Computed values

Q: What does hybrid DFT (HSE06) give for SrSnO3 (C2221)?
A: The calculated largest energy gap near the Fermi level is 3.776 eV and the calculated electronic gap between occupied and empty levels is 3.776 eV.
Measurements on SrSnO3 (orthorhombic perovskite, Pnma) find a band gap of 4.27 eV (indirect).

Task: estimate the HSEsol result for a substitutional Bi impurity at the Te site (Bi_Te) (site 3 of 6) in trigonal Cd2MgTe3 (P3m1, #156) (1 out of 18).
Answer: calculated largest energy gap near the Fermi level 1.144 eV and calculated electronic gap between occupied and empty levels 0.000 eV

Q: What does DFT (r2SCAN) give for a substitutional I impurity at the Se site (I_Se) in a sheet of PtSSe (1 out of 12)?
A: The calculated largest energy gap near the Fermi level is 1.460 eV.

Q: What does HSE06+D3(BJ) give for a substitutional Cl impurity at the S site (Cl_S) (site 3 of 5) in trigonal Sn3Zr2S5Se5 (P3m1, #156) (1 out of 15) (remark: doubtful)?
A: The calculated largest energy gap near the Fermi level is 0.759 eV, the net magnetic moment of the simulation cell (spin only) is 0.500 μ_B and the largest on-site spin moment is 0.099 μ_B.

Q: What does hybrid DFT (HSE06) give for Ir substituting for Si (site 2 of 5) in 15R-SiC (R3m) (1 in 20) (remark: doubtful: the moment doesn't fit the electron count, so bands are partly filled on this k-mesh)?
A: The calculated largest energy gap near the Fermi level is 0.898 eV, the calculated electronic gap between occupied and empty levels is 0.000 eV, the net magnetic moment of the simulation cell (spin only) is 0.750 μ_B and the largest on-site spin moment is 0.445 μ_B.
Experimentally, undoped SiC (15R, R3m) has a band gap of 3.0 eV (indirect).

Task: estimate the DD-r2SCANH result for a substitutional Sc impurity at the Ge site (Sc_Ge) in α-cristobalite germanium dioxide (1 out of 8) (remark: doubtful).
Answer: calculated largest energy gap near the Fermi level 4.105 eV
Experiment gives undoped GeO2 (rutile, P42/mnm) a band gap of 4.6 eV (single crystal, spectroscopic ellipsometry).

Task: estimate the hybrid DFT (HSE06) result for Se substituting for N in Al6C3N2 (R-3m) (1 in 8).
Answer: calculated largest energy gap near the Fermi level 0.472 eV and calculated electronic gap between occupied and empty levels 0.000 eV

Task: estimate the RS-DDH result for P substituting for Ge in ZrGeO4 (I41/a) (1 in 10).
Answer: calculated largest energy gap near the Fermi level 4.007 eV, calculated electronic gap between occupied and empty levels 1.517 eV, net magnetic moment of the simulation cell (spin only) 1 μ_B and largest on-site spin moment 0.215 μ_B

Task: estimate the TM result for a neutral Sb vacancy (site 3 of 4) in Bi2Sb4S2Te7 (P3m1) (45-atom cell).
Answer: calculated largest energy gap near the Fermi level 0.343 eV and calculated electronic gap between occupied and empty levels 0.000 eV

Q: What does DD-RSH-CAM give for KTlS (P21/m)?
A: The calculated largest energy gap near the Fermi level is 2.831 eV and the calculated electronic gap between occupied and empty levels is 2.831 eV.

Task: estimate the LC-ωPBE result for a neutral P vacancy in K4AgAuP2 (C2/m) (32-atom cell) (remark: doubtful: differences from other cells or methods may come from unequal k-meshes, smearings or other settings).
Answer: calculated largest energy gap near the Fermi level 2.048 eV, net magnetic moment of the simulation cell (spin only) 0.250 μ_B and largest on-site spin moment 0.036 μ_B

Task: estimate the hybrid DFT (HSE06) result for monoclinic TaBiBa2O6 (C2/m, #12).
Answer: calculated largest energy gap near the Fermi level 3.537 eV and calculated electronic gap between occupied and empty levels 3.537 eV
As measured, TaBiBa2O6 (R-3) has a band gap of 3.2 eV (film, 40 nm, optical absorption).

Task: estimate the hybrid DFT (HSE06) result for Al4ZrTiO10 (Amm2).
Answer: calculated largest energy gap near the Fermi level 5.003 eV and calculated electronic gap between occupied and empty levels 5.003 eV

Task: estimate the DD-r2SCANH result for a neutral Zn-on-S antisite (next to 1 Mg and 3 Zn) in MgCdZn6S8 (P-42m) (32-atom cell).
Answer: calculated largest energy gap near the Fermi level 1.906 eV and calculated electronic gap between occupied and empty levels 0.000 eV

Task: estimate the r2SCAN+D3(BJ)-ATM result for a substitutional P impurity at the N site (P_N) (next to 4 Ti) in monoclinic Ti2ZrN2O3 (C2/m, #12) (1 out of 12).
Answer: calculated largest energy gap near the Fermi level 1.576 eV and calculated electronic gap between occupied and empty levels 1.576 eV

Q: What does GW (G0W0 from r2SCAN) give for a neutral Zn interstitial (Zn_i) in tetragonal Zn2CdSTe2 (I-4m2, #119) (supercell size: 30 atoms)?
A: The calculated largest energy gap near the Fermi level is 1.833 eV and the calculated electronic gap between occupied and empty levels is 1.833 eV.